First-principles data

NaLaTi2O6 [P4/mmm] | MACE-MPA-0 (machine-learned potential) | K0: 189 GPa
GeSnN2 [R-3m] | GGA-PBE | K0: 140 GPa
Pd-Cu-Au-Sn compound PdCuAuSn [No. 25] | PET-OMat-S (machine-learned potential) | K0: 116 GPa
ZrW2TaSi4 (zirconium tungsten tantalum silicide) [No. 6] | SevenNet-l3i5 (machine-learned potential) | K0: 206 GPa
ZrSnTe (zirconium tin telluride) [No. 129], with the lattice vectors of ZrGeTe | GGA-PBE | K0: 136 GPa
BaSnO2 [P4mm] | DFT-LDA | K0: 72 GPa
In2AlAs3 (indium aluminum arsenide) [No. 156] | PBE+D3(BJ) | K0: 59 GPa
HgMgSeTe [No. 160] | GGA-PBE | K0: 38 GPa
FeCoNi [Amm2] | EAM (force field) | K0: 154 GPa [experiment: FeCoNi (alloy, Fm-3m): bulk modulus = 177 GPa (from single-crystal sound velocities)]
InAl2Bi3 [P3m1] | PET-MAD-S 1.6 (machine-learned potential) | K0: 42 GPa
Ta2Mo [Fmmm] | GGA-PBEsol | K0: 228 GPa
HfZr3Si4 (hafnium zirconium silicide) [No. 6] | PET-OMat-S (machine-learned potential) | K0: 141 GPa
Rh | GGA-PBE | K0: 259 GPa [experiment: bulk modulus = 270.4 GPa (298 K, isothermal)]
HgCd3S2Se2 [No. 156] | SevenNet-0 (machine-learned potential) | K0: 46 GPa
TiGeSi4N8 [No. 216] | PET-MAD-S 1.6+D3(BJ) (machine-learned potential) | K0: 268 GPa
CaAgAs (calcium silver arsenide) [No. 194] | MACE-MPA-0 (machine-learned potential) | K0: 51 GPa
TaVN2 (tantalum vanadium nitride) [No. 174] | PET-OMAD-S (machine-learned potential) | K0: 282 GPa
In3Al2P5 (indium aluminum phosphide) [No. 44] | GGA-PBEsol | K0: 75 GPa
BAlAsBi [No. 160] | PET-OMat-S (machine-learned potential) | K0: 66 GPa
AlP (aluminum phosphide) [No. 187] | r2SCAN meta-GGA | K0: 96 GPa [experiment: AlP (F-43m): bulk modulus = 95 GPa]
Ag3SbO3 [No. 217] | SevenNet-l3i5 (machine-learned potential) | K0: 57 GPa
L12 TiPt3 [Pm-3m], on the lattice of TiAl3 | GGA-PBEsol | K0: 219 GPa
Na2ReMoO6 (sodium rhenium molybdenum oxide) [No. 148] | MACE-MPA-0 (machine-learned potential) | K0: 117 GPa
CsBr (cesium bromide) [No. 194] | GGA-PBE | K0: 8 GPa [experiment: CsBr (Pm-3m): bulk modulus = 15.8 GPa (single crystal, 286 K, from single-crystal elastic constants)]